Calculated properties

Within LDA, B2 cobalt aluminide is found to have a volume of 11 Å³ per atom. sulvanite-type copper niobium sulfide was studied in PET-OMAD-S (machine-learned potential), where its volume equals 20 Å³ per atom. Experimentally, it has a volume of 20.80 Å³/atom (294 K, diffraction). SrZn₂Sb₂ in P3̄m1, trigonal was studied in PBEsol, where its volume equals 26 Å³ per atom. Experiment gives it a volume of 27.06 Å³/atom (diffraction). Within PBEsol, K₄ICl₃ in Pm3̄m, cubic is found to have a volume of 34 Å³ per atom. Within PBEsol, NaTiSe₂ in R3̄m, rhombohedral is found to have a volume of 20 Å³ per atom. B2 PdCu in Pm3̄m, cubic ((110)-plane biaxial strain: +1.5%) was studied in r²SCAN, where its volume equals 13 Å³ per atom. Experimentally, unstrained PdCu (Pm-3m) has a volume of 13.34 Å³/atom (diffraction). wurtzite AlN in P63mc (-1.5% uniaxial strain along [1-100]) was studied in PET-MAD-S 1.6 (machine-learned potential), where its volume equals 10 Å³ per atom. Measurements on unstrained AlN (P63mc) find a volume of 10.43 Å³/atom (diffraction). Within PBE, CsCl-type PdIn is found to have a volume of 18 Å³ per atom. Within PET-OMAD-S (machine-learned potential), nickel trialuminide in R3̄m, rhombohedral is found to have a volume of 14 Å³ per atom. Within PBEsol, zinc-blende SiGe ((001)-plane biaxial strain: -1.5%) is found to have a volume of 21 Å³ per atom. rock-salt barium selenide in Fm3̄m, cubic was studied in PBE+D3(BJ), where its volume equals 36 Å³ per atom. Experimentally, it has a volume of 35.94 Å³/atom (diffraction). Within r²SCAN, hexagonal yttrium disilicide is found to have a volume of 19 Å³ per atom. In experiments on it, the volume is 17.71 Å³/atom (diffraction). Within PBEsol, molybdenum (pressure: 5 GPa) is found to have a volume of 15 Å³ per atom. Measurements on Mo (Im-3m) at ambient pressure find a volume of 15.57 Å³/atom (diffraction). Within EAM (force field), platinum (pressure: 5 GPa) is found to have a volume of 15 Å³ per atom. In the lab, Pt (Fm-3m) at ambient pressure shows a volume of 15.09 Å³/atom (diffraction). hexagonal molybdenum phosphide was studied in LAK, where its volume equals 15 Å³ per atom. In experiments on MoP (P-6m2), the volume is 14.35 Å³/atom (diffraction). Within PET-OMAD-S (machine-learned potential), Ga₃PSb₂ in Imm2, orthorhombic is found to have a volume of 25 Å³ per atom. Within r²SCAN, Mg₂La in Fd3̄m, cubic is found to have a volume of 28 Å³ per atom. When it is measured, the volume is 28.14 Å³/atom (diffraction). Within RPBE+D3+SOC, rock-salt magnesium selenide in Fm3̄m, cubic is found to have a volume of 21 Å³ per atom. Within r2SCAN+rVV10, half-Heusler lithium zinc arsenide is found to have a volume of 17 Å³ per atom. Within PBE, zinc-blende BP in F-43m is found to have a volume of 12 Å³ per atom. When it is measured, the volume is 11.77 Å³/atom (diffraction). Within rSCAN, CuAu-ordered InGaP2 in P-4m2 (-2% biaxial strain in the (001) plane) is found to have a volume of 22 Å³ per atom. Within GFN1-xTB (tight binding), α-Sn in Fd-3m (-1% uniaxial strain along [111]) is found to have a volume of 34 Å³ per atom. In the lab, unstrained Sn (Fd-3m) shows a volume of 34.19 Å³/atom (diffraction). double perovskite barium magnesium tungstate (pressure: 2.5 GPa) was studied in PET-OMat-S (machine-learned potential), where its volume equals 14 Å³ per atom. Experiment gives Ba2MgWO6 (Fm-3m) at ambient pressure a volume of 13.35 Å³/atom (diffraction). Within PBEsol, B1 lead(II) sulfide is found to have a volume of 26 Å³ per atom. Measurements on it find a volume of 26.15 Å³/atom (diffraction).